- YBiO3 (space group C2/c): HSE06 theoretical max. energy gap near EF 4.321 eV, theoretical occupied-unoccupied gap 4.321 eV; vs observed: YBiO3 (defective fluorite-type cubic, Fm-3m): smallest direct gap 3.6 eV (film, spectroscopic ellipsometry and optical transmission)
- Zn8STe7 (space group R3m), neutral Te vacancy (site 6 of 7), supercell size: 48 atoms: HSE06 (remark: doubtful: the cells may differ in a second way, such as a distortion that only some of them made, so their differences needn't come from the stated change) theoretical max. energy gap near EF 1.611 eV, theoretical occupied-unoccupied gap 1.611 eV
- Zr3GeO8 (space group I-42m): HSE12 theoretical max. energy gap near EF 6.299 eV, theoretical occupied-unoccupied gap 6.299 eV
- FeVO4 (space group I-4m2), neutral vanadium-on-Fe antisite defect, supercell size: 24 atoms: HSE06 theoretical max. energy gap near EF 1.744 eV, theoretical occupied-unoccupied gap 0.530 eV, total spin magnetic moment of the cell 5 μ_B, maximum spin magnetic moment on a single atom 3.957 μ_B; vs observed: undoped FeVO4 (P-1): optical gap 2.1 eV
- Hf4TiS4Se6 (space group P3m1), neutral Hf vacancy (site 3 of 4), 45-atom cell: mBEEF theoretical max. energy gap near EF 0.259 eV, theoretical occupied-unoccupied gap 0.259 eV
- Ge8S3Se5 (space group P1), neutral Ge vacancy (site 6 of 6), supercell size: 32 atoms: r2SCAN theoretical max. energy gap near EF 1.326 eV, theoretical occupied-unoccupied gap 0.000 eV
- BaScCuTe3 (space group P2_1/m), substitutional Se impurity at the Te site (next to 3 Sc), substituted fraction x = 1/18: HISS theoretical max. energy gap near EF 1.079 eV, theoretical occupied-unoccupied gap 1.079 eV
- Ag2Cr2SiS6 (space group C2/m): HISS (remark: not the ground state) theoretical max. energy gap near EF 2.317 eV, theoretical occupied-unoccupied gap 2.317 eV, maximum spin magnetic moment on a single atom 2.969 μ_B